Formula & Symmetry & System & Functional & Volume [Å³/atom] & measured \\
\hline
K3ZnF6 & P-1 & - & HSE03 & 16.8 & - \\
CsICl2 & P63/mmc & - & r2SCANh+SOC & 53.4 & CsICl2 (R-3m): volume = 35.27 Å³/atom (diffraction) \\
MgHf3P4 & Pm-3m, no. 221 & - & DFT (r2SCAN) & 18.1 & - \\
K2PdO2 & Immm, no. 71 & - & DFT-PBEsol & 15.9 & - \\
VRuAs & F-43m & - & PET-OMAD-S (machine-learned potential) & 15.6 & - \\
BaAu3B2 & P6/mmm, no. 191 & - & PET-MAD-S 1.6 (machine-learned potential) & 16.9 & - \\
InAl3P4 & P-4m2 & at 1 GPa & DFT-PBEsol & 21.3 & - \\
GaAlS3 & Cc & - & DFT-PBEsol & 21.3 & - \\
Sc3Te2Se & P-3m1 & -4.5% uniaxial strain along [0001] & MACE-MPA-0 (machine-learned potential) & 23.6 & - \\
Ge2ZrTiO8 & Imm2 & - & DFT (r2SCAN) & 10.5 & - \\
rhombohedral BiFeO3 & R3c, no. 161 & under biaxial strain of +1% in the (10-10) plane & r2SCAN+rVV10 & 12.4 & unstrained BiFeO3 (R3c): volume = 12.36 Å³/atom (296 K, diffraction) \\
Ba2Zn3CdO6 & C2, no. 5 & - & WC & 13.9 & - \\